First-principles data

formula; space group; theory; remark; result; experiment
GdCuGa3; I4mm; r²SCAN+rVV10; the magnetic order is undecided; "largest atomic magnetic moment 7.09 μB; magnetic polarization J 0.94 T; magnitude of the spin polarization at the Fermi level 16 %; lowest energy among non-FM spin configurations, referenced to FM 2 meV per magnetic atom"; -
Ca3Fe2O5Br2; No. 44; r²SCAN+U; -; "largest atomic magnetic moment 3.77 μB; magnetic polarization J 0.00 T; lowest energy among non-FM spin configurations, referenced to FM -305 meV per magnetic atom"; -
MgFe2F7; No. 1; r²SCAN+U; the magnetic order is undecided; "largest atomic magnetic moment 4.01 μB; magnetic polarization J 0.50 T; lowest energy among non-FM spin configurations, referenced to FM -24.3 meV per magnetic atom"; -
Ti2NiAl3; No. 194; DFT (r2SCAN); -; "largest atomic magnetic moment 0.91 μB; magnetic polarization J 0.33 T; magnitude of the spin polarization at the Fermi level 31 %; lowest energy among non-FM spin configurations, referenced to FM 24 meV per magnetic atom"; -
HfTi4MnSb2; No. 140; DFT (r2SCAN); the magnetic order is undecided; "largest atomic magnetic moment 2.67 μB; magnetic polarization J 0.04 T; magnitude of the spin polarization at the Fermi level 7 %; lowest energy among non-FM spin configurations, referenced to FM 3 meV per magnetic atom"; -
Mn6Fe6Si5; No. 139; DFT (PBE); -; "largest atomic magnetic moment 2.58 μB; magnetic polarization J 0.53 T; magnitude of the spin polarization at the Fermi level 29 %; lowest energy among non-FM spin configurations, referenced to FM -25 meV per magnetic atom"; -
YMnFeO4; P2/m; r²SCAN+U; -; "largest atomic magnetic moment 3.99 μB; magnetic polarization J 0.00 T; lowest energy among non-FM spin configurations, referenced to FM -140 meV per magnetic atom"; -
LiNi2VO4; No. 2; r²SCAN+U; -; "largest atomic magnetic moment 1.67 μB; magnetic polarization J 0.00 T; lowest energy among non-FM spin configurations, referenced to FM -13 meV per magnetic atom"; -
colquiriite-type LiSrCrF6; -; r²SCAN+U; the magnetic order is undecided; "largest atomic magnetic moment 2.41 μB; magnetic polarization J 0.29 T; lowest energy among non-FM spin configurations, referenced to FM 0.0 meV per magnetic atom"; -
W2O5; No. 15; r²SCAN+U; -; "largest atomic magnetic moment 0.36 μB; magnetic polarization J 0.00 T; lowest energy among non-FM spin configurations, referenced to FM -11.2 meV per magnetic atom"; -
Co2RuO4; No. 74; DFT (r2SCAN); the magnetic order is undecided; "largest atomic magnetic moment 2.34 μB; magnetic polarization J 0.00 T; magnitude of the spin polarization at the Fermi level 0.0 %; lowest energy among non-FM spin configurations, referenced to FM -1 meV per magnetic atom"; -
CuCrZrSe4; No. 8; r²SCAN+rVV10; -; "largest atomic magnetic moment 2.94 μB; magnetic polarization J 0.00 T; lowest energy among non-FM spin configurations, referenced to FM -1 meV per magnetic atom"; -
MnIrAl; No. 119; DFT (PBE); -; "largest atomic magnetic moment 3.27 μB; magnetic polarization J 0.00 T; magnitude of the spin polarization at the Fermi level 0.0 %; lowest energy among non-FM spin configurations, referenced to FM -314 meV per magnetic atom"; -
RbCr2F6; No. 74; r²SCAN+U; -; "largest atomic magnetic moment 3.10 μB; magnetic polarization J 0.00 T; lowest energy among non-FM spin configurations, referenced to FM -1 meV per magnetic atom"; -
Ba9Cr8Si4O30; No. 155; r²SCAN+U; -; "largest atomic magnetic moment 2.37 μB; magnetic polarization J 0.00 T; lowest energy among non-FM spin configurations, referenced to FM -76.4 meV per magnetic atom"; -
YReSi; P-62m; DFT (r2SCAN); -; "largest atomic magnetic moment 0.44 μB; magnetic polarization J 0.14 T; magnitude of the spin polarization at the Fermi level 51 %; lowest energy among non-FM spin configurations, referenced to FM 3.4 meV per magnetic atom"; -
MgFeMoO4; No. 74; r²SCAN+U; -; "largest atomic magnetic moment 4.00 μB; magnetic polarization J 0.00 T; lowest energy among non-FM spin configurations, referenced to FM -131 meV per magnetic atom"; -
FeThI4Cl2; C2/m; r²SCAN+U; -; "largest atomic magnetic moment 3.59 μB; magnetic polarization J 0.00 T; lowest energy among non-FM spin configurations, referenced to FM -2 meV per magnetic atom"; -
YbNi4B; No. 191; DFT (r2SCAN); -; "largest atomic magnetic moment 0.46 μB; magnetic polarization J 0.00 T; magnitude of the spin polarization at the Fermi level 0.0 %; lowest energy among non-FM spin configurations, referenced to FM -18 meV per magnetic atom"; -
Cs3NiO2; No. 136; DFT (PBE); -; "largest atomic magnetic moment 0.73 μB; magnetic polarization J 0.07 T; magnitude of the spin polarization at the Fermi level 100 %; lowest energy among non-FM spin configurations, referenced to FM 3 meV per magnetic atom"; -
MnNiP; No. 62; DFT (PBE); -; "largest atomic magnetic moment 2.24 μB; magnetic polarization J 0.75 T; magnitude of the spin polarization at the Fermi level 52 %; lowest energy among non-FM spin configurations, referenced to FM 30 meV per magnetic atom"; -
U2NiSi3; No. 69; DFT (r2SCAN); the magnetic order is undecided; "largest atomic magnetic moment 2.33 μB; magnetic polarization J 0.27 T; magnitude of the spin polarization at the Fermi level 5 %; lowest energy among non-FM spin configurations, referenced to FM -27 meV per magnetic atom"; -
Mn5Ni6Cu4Sb5; No. 82; DFT (r2SCAN); -; "largest atomic magnetic moment 3.91 μB; magnetic polarization J 0.88 T; magnitude of the spin polarization at the Fermi level 2 %; lowest energy among non-FM spin configurations, referenced to FM 36 meV per magnetic atom"; -
AgUF6; No. 132; hybrid DFT (HSE06); -; "largest atomic magnetic moment 0.85 μB; magnetic polarization J 0.00 T; lowest energy among non-FM spin configurations, referenced to FM -2 meV per magnetic atom"; -
GdFeO3-type BiNiO3; -; DFT (r2SCAN); -; "largest atomic magnetic moment 0.99 μB; magnetic polarization J 0.21 T; magnitude of the spin polarization at the Fermi level 80 %; lowest energy among non-FM spin configurations, referenced to FM 19 meV per magnetic atom"; BiNiO3 (P-1): ordered moment 1.76 μB (for Ni, 5 K, neutron powder diffraction)
LiCu2FeO4; No. 15; DFT (r2SCAN); -; "largest atomic magnetic moment 3.76 μB; magnetic polarization J 0.00 T; lowest energy among non-FM spin configurations, referenced to FM -5 meV per magnetic atom"; -
LiFe3O4; Pmmn; r²SCAN+U; -; "largest atomic magnetic moment 3.77 μB; magnetic polarization J 0.00 T; lowest energy among non-FM spin configurations, referenced to FM -106 meV per magnetic atom"; -
Li4FeO5; No. 87; r²SCAN+U; -; "largest atomic magnetic moment 2.81 μB; magnetic polarization J 0.64 T; magnitude of the spin polarization at the Fermi level 81 %; lowest energy among non-FM spin configurations, referenced to FM 31.3 meV per magnetic atom"; -
Tm5Al2Sb; Fmmm; DFT (r2SCAN); 4f moments left out; "largest atomic magnetic moment 0.12 μB; magnetic polarization J 0.05 T; magnitude of the spin polarization at the Fermi level 5 %"; -
Mn2Au; P6222; DFT (r2SCAN); -; "largest atomic magnetic moment 4.01 μB; magnetic polarization J 0.00 T; magnitude of the spin polarization at the Fermi level 0.0 %; lowest energy among non-FM spin configurations, referenced to FM -357.7 meV per magnetic atom"; Mn2Au (I4/mmm): ordered moment 4.56 μB (single crystal, for Mn, 295 K, single-crystal neutron diffraction)
Rb2NaOsO6; No. 42; r²SCANh; -; "largest atomic magnetic moment 0.83 μB; magnetic polarization J 0.00 T; lowest energy among non-FM spin configurations, referenced to FM 0.0 meV per magnetic atom"; -
URu2In; No. 205; DFT (PBE); -; "largest atomic magnetic moment 0.57 μB; magnetic polarization J 0.10 T; magnitude of the spin polarization at the Fermi level 50 %; lowest energy among non-FM spin configurations, referenced to FM 11 meV per magnetic atom"; -